Simulation summary

Formula; Symmetry; experiment; Method; Result
Cu2Fe2SeS3; No. 5; -; r²SCAN+rVV10; net spin moment 0.00 μB/atom
Li7Fe6O13; R-3; -; r²SCAN+U; mass per unit volume 4.23 g/cc
K2PdBr4; P4/mmm; optical gap = 1.82 eV (single crystal, 8 K, optical absorption); DD-r²SCANH with spin-orbit coupling; theoretical band-gap energy 3.95 eV
Rb5AuBi2; No. 12; -; r²SCAN+rVV10; "mass per unit volume 4.82 g/cc; energy above the lowest-energy combination of other phases 13 meV/atom; crystal binding energy relative to isolated atoms 2.12 eV per atom"